DFT results

## Hg2Mg2Se3Te (space group P-4m2)
HSE06 results
theoretical Eg^dir: 0.990 eV

## o-HfO2 (space group Pca21), [100] axis strained uniaxially by +0.5%
LDA results
theoretical Eg^dir: 4.441 eV
measured: unstrained HfO2 (monoclinic, P21/c): smallest direct gap 5.61 eV (powder, 300 K, diffuse reflectance)

## YHBrI (space group P63mc)
LDA results
theoretical Eg^dir: 3.078 eV

## SO2 (space group P212121), sheared by +3% between the [001] and [010] axes
HSE06+D3 results
theoretical Eg^dir: 4.775 eV
elastic strain energy: 0.322 meV atom⁻¹
shear component of the stress tensor: 0.192 GPa

## Al4P3Sb (space group I-42m)
N12 results
theoretical Eg^dir: 1.271 eV

## RbLaIn2Cl6 (space group R3), +1.6% isotropic strain within the (10-10) plane
HSE06 results
theoretical Eg^dir: 4.576 eV

## In3GaN4 (space group I-42m), +1% biaxial strain in the (001) plane
TASK results
theoretical Eg^dir: 0.715 eV

## InCl (space group Cmcm), +1.5% isotropic strain within the (001) plane
HSE06 results
theoretical Eg^dir: 1.952 eV

## LaAgMo2O8 (space group I-4), (001) biaxial strain, ε∥ = +3%, ε⊥ = 0
PBEsol results
theoretical Eg^dir: 2.539 eV

## rhombohedral GeTe
LDA results
theoretical Eg^dir: 0.448 eV

## Ba2CaAl2As4 (space group C2/m)
HLE17 results
theoretical Eg^dir: 0.870 eV

## K2NaLiZn2O4 (space group Cm)
PBE0-1/3+SOC results
theoretical Eg^dir: 4.838 eV